Calculated properties

In the lab, HgK2Se4Sn (I-42m) at ambient pressure shows a volume of 28.27 Å³/atom (diffraction).
Q: What does r2SCAN+SOC give for HgK2Se4Sn (No. 121) (at 1 GPa)?
A: The cell volume per atom is 27.9 Å^3/atom.

Task: estimate the DFT (r2SCAN) result for Al3GaN3P (No. 38).
Answer: cell volume per atom 12.7 Å^3/atom

Q: What does DFT (r2SCAN) give for HfSiC2 (P63mc)?
A: The cell volume per atom is 13.1 Å^3/atom.

As measured, Ba2O4Sn (I4/mmm) has a volume of 16.17 Å³/atom (diffraction).
Task: estimate the DFT (r2SCAN) result for K2NiF4-type Ba2O4Sn.
Answer: cell volume per atom 16.5 Å^3/atom

Q: What does PET-OMAD-S (machine-learned potential) give for ordered Sr0.5Ca0.5S3 (No. 81)?
A: The cell volume per atom is 20.3 Å^3/atom.

Task: estimate the DFT (r2SCAN) result for La6SSb3Se2 (No. 12) (-3% uniaxial strain along [010]).
Answer: cell volume per atom 30.9 Å^3/atom

Q: What does DFT (PBEsol) give for AuCaLi (No. 44) (at 6 GPa)?
A: The cell volume per atom is 19.1 Å^3/atom.

Q: What does SevenNet-0 (machine-learned potential) give for Cs2I4Se (No. 139)?
A: The cell volume per atom is 54.7 Å^3/atom.

Experimentally, Rb2NaRhF6 (Fm-3m) has a volume of 15.31 Å³/atom (diffraction).
Q: What does MS1 give for Rb2NaRhF6 (Fm-3m)?
A: The cell volume per atom is 15.7 Å^3/atom.

Task: estimate the DFT (PBEsol) result for Hg3Zn2Te5 (I-4m2) (-1.2% uniaxial strain along [001]).
Answer: cell volume per atom 31.7 Å^3/atom

Task: estimate the r2SCAN+SOC result for Zr4Nb3 (I4/mmm).
Answer: cell volume per atom 20.7 Å^3/atom

Task: estimate the optB88-vdW result for Br2PSbSr4 (No. 119) (at 1 GPa).
Answer: cell volume per atom 33.2 Å^3/atom

Experimentally, GeO2 (P42/mnm) has a volume of 9.26 Å³/atom (diffraction).
Q: What does HISS give for α-cristobalite GeO2 (P41212)?
A: The cell volume per atom is 15.7 Å^3/atom.

Q: What does DFT (PBEsol) give for AlCMo2 (No. 166)?
A: The cell volume per atom is 13.2 Å^3/atom.

Task: estimate the r2SCAN+rVV10 result for Ni2Si2Ti (No. 139).
Answer: cell volume per atom 12.6 Å^3/atom

Q: What does TM give for CdMg2Se2Te (No. 9)?
A: The cell volume per atom is 28.9 Å^3/atom.

Q: What does LAK give for PbSnSSe (P2/m)?
A: The cell volume per atom is 28.8 Å^3/atom.

Q: What does optB86b-vdW give for Rb2ZnGeTe4 (I-42m)?
A: The cell volume per atom is 33.5 Å^3/atom.

Task: estimate the DFT-LDA result for C4Nb2TiW (No. 156).
Answer: cell volume per atom 10.7 Å^3/atom

Measurements on RhSi (P21/c) find a volume of 13.04 Å³/atom (diffraction).
Task: estimate the r2SCAN+SOC result for RhSi (P21/c).
Answer: cell volume per atom 13.2 Å^3/atom

Q: What does DFT-LDA give for S3Sn2Sr (No. 139)?
A: The cell volume per atom is 24.1 Å^3/atom.

Q: What does PET-OMat-S (machine-learned potential) give for CoPtW (No. 44) (+1% uniaxial strain along [010])?
A: The cell volume per atom is 14.0 Å^3/atom.

Task: estimate the CHGNet 0.3.0 (machine-learned potential) result for ZrTi2O6 (Cm) (at 7.5 GPa).
Answer: cell volume per atom 11.4 Å^3/atom

Task: estimate the DFT (r2SCAN) result for Ca2Pd2Zn (C2/m).
Answer: cell volume per atom 21.2 Å^3/atom

Task: estimate the TM result for Al2CaLaSi2 (No. 164).
Answer: cell volume per atom 21.9 Å^3/atom

Q: What does DFT (r2SCAN) give for In3LaY2 (No. 123)?
A: The cell volume per atom is 27.9 Å^3/atom.

Q: What does DFT (PBEsol) give for CdHgMg4S6 (No. 156)?
A: The cell volume per atom is 23.4 Å^3/atom.

Task: estimate the AM05 result for In4P2BiSb (P-4m2).
Answer: cell volume per atom 30.7 Å^3/atom

Q: What does DFT (r2SCAN) give for WMoN (C2/m)?
A: The cell volume per atom is 12.0 Å^3/atom.

Q: What does DFT (r2SCAN) give for Sc2InAlN4 (Cm)?
A: The cell volume per atom is 11.0 Å^3/atom.

Task: estimate the DFT (r2SCAN) result for AgV2Ga4 (I4/mmm).
Answer: cell volume per atom 15.6 Å^3/atom

Task: estimate the DFT (PBEsol) result for Ca2H3Br (P-3m1).
Answer: cell volume per atom 14.4 Å^3/atom